First-principles data

wurtzite AlN (P63mc)
functional: DFT-PBEsol
c33: 355.6 GPa
c44: 111.7 GPa
Hill-averaged Poisson ratio: 0.253
longitudinal wave velocity of the polycrystalline aggregate: 10.55 km s⁻¹
polycrystalline shear wave velocity: 6.068 km s⁻¹
θ_D from the mean sound velocity: 917.4 K
expt.: C33 395 GPa (hexagonal, single crystal, 298 K), C44 118 GPa (hexagonal, single crystal, 298 K), Poisson's ratio 0.25 (ceramic, hot-pressed), longitudinal speed of sound 10.73 km/s (ceramic, sample density 3.254 g/cm3), transverse speed of sound 6333 m/s (wurtzite), Debye temperature 962 K (wurtzite, for T < 300 K)

sphalerite-type cadmium selenide
functional: DFT-PBE
mean atomic volume: 30.2 Å³ per atom
expt.: CdSe (P63mc): volume 28.05 Å³/atom (diffraction)